Zr₆O₂N (P3̄1m, trigonal) was studied in SevenNet-0 (machine-learned potential) (remark: without LO-TO splitting), where its top optical phonon equals 421 cm⁻¹.

Zn₂Ni₃Y₃N₂ (R3̄m, rhombohedral) was studied in PET-OMat-S (machine-learned potential), where its volume equals 15.9 Å³ per atom.

Mg2Y3Sn (P-3m1) (on the lattice of Mg2Y3Al) was studied in r²SCAN, where its density of states within about 0.2 eV of the Fermi level equals 0.584 states/eV per atom, its shear modulus (Hill average) equals 32.82 GPa, its Young's modulus (Hill average) equals 83.05 GPa, its elastic constant C11 equals 121.8 GPa, its elastic constant C12 equals 36.61 GPa and its elastic constant C13 equals 20.20 GPa.

CaYPTe (R3m) was studied in SG4, where its shear modulus (Hill average) equals 39.51 GPa, its Young's modulus (Hill average) equals 97.20 GPa, its elastic constant C11 equals 113.3 GPa, its elastic constant C12 equals 29.93 GPa and its elastic constant C13 equals 38.78 GPa.

Within rSCAN, CoMoTa (P3m1, trigonal) is found to have a net moment of 0.49 μB per atom.

Within GGA-PBEsol, PtLa₄Se₃ (Cmmm, orthorhombic) (ε = +1% along [010], all other strain components zero) is found to have a density of states within about 0.2 eV of the Fermi level of 0.648 states/eV per atom, an energy relative to the unstrained cell of 1.053 meV/atom and a uniaxial stress, positive in tension of 1.289 GPa.

Ni₂Pt₂FeMn (P2, monoclinic) was studied in PET-OMat-S (machine-learned potential) (remark: doubtful), where its shear modulus (Hill average) equals 72.52 GPa, its Young's modulus (Hill average) equals 170.4 GPa, its Poisson's ratio (Hill average) equals 0.175, its longitudinal speed of sound in a polycrystal equals 3.745 km/s, its transverse speed of sound in a polycrystal equals 2.351 km/s and its elastic Debye temperature equals 327.4 K.

VTiB₆ (Cm, monoclinic) was studied in GGA-PBEsol, where its bulk modulus equals 258 GPa.

CoIr₂Ta (Ama2, orthorhombic) was studied in HSE, where its calculated band gap equals 0.00 eV.

double perovskite WCuSr₂O₆ was studied in r²SCAN, where its volume equals 12.5 Å³ per atom. As measured, it has a volume of 12.32 Å³/atom (diffraction).

tetragonal CsO2 (I4/mmm) (+1.2% biaxial strain in the (001) plane) was studied in WC, where its mean Fermi velocity equals 0.940 10⁵ m/s.

ordered Ge₀.₅Si₀.₅O₂ (C222₁, orthorhombic) was studied in HSE06@PBE, where its calculated band gap equals 6.32 eV.

TiCo2Al2 (R3m) (-3% uniaxial strain along [0001], other dimensions held) was studied in GGA-PBEsol, where its net moment equals 0.19 μB per atom.

Within AM05, VGaO₄ (I4₁/amd, tetragonal) is found to have a calculated smallest direct gap of 3.395 eV.

GeClBr (C2/m, monoclinic) was studied in rev-vdW-DF2 (remark: doubtful), where its hole mass (harmonic mean over directions) equals 1.690 m_e.

Al₆In₂P₅As₃ (P3m1, trigonal) was studied in GGA-PBEsol, where its energy of formation equals -0.41 eV per atom.